| Formula | Symmetry | Case | Functional | Remark | Result | experiment |
|---|---|---|---|---|---|---|
| tetragonal GaAl₃Sb₄ | P-4m2, tetragonal | Ge at the Sb position (next to 2 Al and 2 Ga), substitution level 1/16 | DFT-LDA | - | a 4.292 Å; lattice parameter c 12.23 Å; ⟨d⟩ from the doped site to its 4 NNs 2.452 Å; change in cell volume per atom -1.376 % | - |
| orthorhombic CoNiGeSi | Pmm2, orthorhombic | (110) face, thickness t = 8.9 Å | r²SCAN+rVV10 | - | calculated band gap 0.00 eV | - |
| orthorhombic TiNbCu₄ | Amm2, orthorhombic | - | r2SCAN meta-GGA | - | density of states N(E) averaged over approximately EF ± 0.2 eV 0.520 states/eV per atom | - |
| Cd5S2SeTe2 | R3m | - | DFT (PBEsol) | - | ΔHf -0.47 eV atom⁻¹ | - |
| rhombohedral KYF₄ | R-3m, rhombohedral | - | DFT-LDA | - | ΔHf -3.94 eV atom⁻¹ | - |
| rhombohedral Ca₂N | R-3m, rhombohedral | (11-20) face, thickness t = 3.6 Å | DFT (PBEsol) | - | density of states N(E) averaged over approximately EF ± 0.2 eV 0.392 states/eV per atom | - |
| PbSc2SnO6 | R3 | - | SevenNet-0 (machine-learned potential) | - | ΔHf -2.46 eV atom⁻¹ | - |
| rhombohedral Cd₅S₃SeTe | R3m, rhombohedral | (11-20) face, thickness t = 4.2 Å | r2SCAN meta-GGA | - | calculated minimum direct band gap 2.420 eV | - |
| GeBiSbTe4 | R3m | sheet, 1 layer | r²SCAN+rVV10 | doubtful | valence band maximum below the vacuum level 5.18 eV | - |
| rhombohedral LuScPt₂Bi₂ | R3m, rhombohedral | Zn at the Pt position (next to 4 Bi, 3 Lu and 1 Sc), substitution level 1/8 | DFT (PBE) | doubtful | density of states N(E) averaged over approximately EF ± 0.4 eV 0.304 states/eV per atom | - |
| trigonal CrFeTe₂ | P-3m1, trigonal | - | DFT (PBEsol) | without LO-TO splitting | highest optical phonon frequency at Γ 224 cm-1 | - |
| orthorhombic Sn₃Se₂Te | Immm, orthorhombic | (100) face, thickness t = 4.4 Å | HSE06 hybrid DFT | - | calculated band gap 1.31 eV | - |
| wurtzite CdTe | P63mc | (11-20) surface, 11.5 Å film | r2SCAN meta-GGA | - | surface energy γ 0.24 J/m2 | - |
| PbSiCTe | - | neutral vacant Pb site in a sheet, 36-atom simulation cell | HSE06 hybrid DFT | doubtful: the step to a band edge, which was taken from another method's bands, may not hold here | electron affinity χ 3.40 eV | - |
| MoTe₂ | - | isolated sheet | HSE06 hybrid DFT | - | calculated width of the largest electronic gap close to EF 1.727 eV; calculated ε(lowest unoccupied) − ε(highest occupied) 1.727 eV | - |
| antiferrodistortive SrTiO₃ | - | (100) face, thickness t = 5.6 Å | r2SCAN meta-GGA | - | calculated band gap 3.47 eV | SrTiO3 (perovskite, I4/mcm): band gap = 3.25 eV (single crystal, 8 K, time-gated photoluminescence) |
| monoclinic Ag₅CuSn₂ | Pm, monoclinic | Li at the Ag position (site 1 of 5), substitution level 1/20 | DFT (PBE) | - | density of states N(E) averaged over approximately EF ± 0.4 eV 0.262 states/eV per atom | - |
| cubic NiCuSi | F-43m, cubic | Au at the Cu position, substitution level 1/8 | PET-OMat-S (machine-learned potential) | - | ΔE_sub 0.37 eV | - |
| monoclinic AlGaO₃ | - | - | DFT (PBE) | - | average distance d_avg from Ga to the 4 nearest atoms 1.864 Å | - |
| orthorhombic MgCuAl₂ | Cmcm, orthorhombic | (001) face, thickness t = 7.1 Å | DFT (PBEsol) | - | work function φ 4.03 eV | - |
| monoclinic Cu₂InAlO₄ | P2/m, monoclinic | neutral In-on-Al antisite defect, 32-atom simulation cell | HSE06 hybrid DFT | - | calculated width of the largest electronic gap close to EF 2.413 eV; calculated ε(lowest unoccupied) − ε(highest occupied) 2.413 eV | - |
| triclinic Zn₄Ge₂SnSiN₈ | P1, triclinic | - | HSE06 hybrid DFT | doubtful: it includes the strain energy of another functional's geometry | energy relative to the composition-weighted average of Zn₂GeSiN₄ and Zn₂GeSnN₄ in their Pc forms -1.653 meV/atom | - |
| chalcopyrite AgInSe₂ | I-42d, tetragonal | - | DFT-LDA | - | volume per atom 27.0 Å³ per atom | volume = 27.27 Å³/atom (diffraction) |
| WSeTe | P-6m2 | Bi substituting for W (next to 6 Te), under -0.5% of biaxial strain in the (0001) plane, 1 in 8 | optB88-vdW | doubtful: it includes the strain energy of another functional's geometry | ΔE_sub 2.10 eV | - |
| tetragonal SnSi₂Ge₃ | I-4m2, tetragonal | neutral Sn-on-Ge antisite defect (next to 2 Si and 2 Sn), +1% biaxial strain in the (001) plane, 54-atom supercell | RPBE | - | calculated ε(lowest unoccupied) − ε(highest occupied) 0.174 eV | - |
| MoO₃-II | - | - | DFT (PBEsol) | - | calculated band gap 1.70 eV | MoO3 (α): band gap = 3.0 eV (approximate, reported values vary from 2.7 to 3.2 eV) |
| zinc-blende HgSe | F-43m | (110) surface, 15.5 Å film | DFT (PBE) | - | ⟨dNN⟩ 2.670 Å; z_max − z_min of the slab's atomic positions 13.69 Å; minimum distance between any two atoms 2.639 Å | - |
| NaLiTaNbO6 | R3 | - | DFT (PBE) | doubtful: it includes the strain energy of another functional's geometry | energy relative to the composition-weighted average of Li₂TaNbO₆ and Na₂TaNbO₆ in their R3 forms 16.61 meV/atom | - |
| Ruddlesden-Popper Ba2PbO4 | I4/mmm | - | PBE0@PBE | - | calculated band gap 3.18 eV | band gap = 1.7 eV (tetragonal, powder) |
| Rh | - | (110) slab, thickness ~13 Å, Ni replacing the outermost Rh atoms | revPBE | - | density of states N(E) averaged over approximately EF ± 0.2 eV 1.531 states/eV per atom; spin polarization around the Fermi energy -16.94 %; maximum local spin moment 0.597 Bohr magnetons | - |
| trigonal TiNbC | P3m1, trigonal | Ta at the Nb position, substitution level 1/9 | DFT (PBE) | - | a 3.085 Å; lattice parameter c 4.937 Å; ⟨d⟩ from the doped site to its 3 NNs 2.182 Å; change in cell volume per atom -0.034 % | - |
| trigonal GaAl₂N₃ | P3m1, trigonal | neutral vacant N site (site 3 of 6), relative to the pure elements, supercell of 48 atoms | DFT (PBEsol) | - | energy of formation 5.37 eV | - |